Computed values

| formula | symmetry | functional | a [Å] | measured |
|---|---|---|---|---|
| RuAl | Pm-3m | PBEsol | 2.977 | a = 2.992 Å (diffraction) |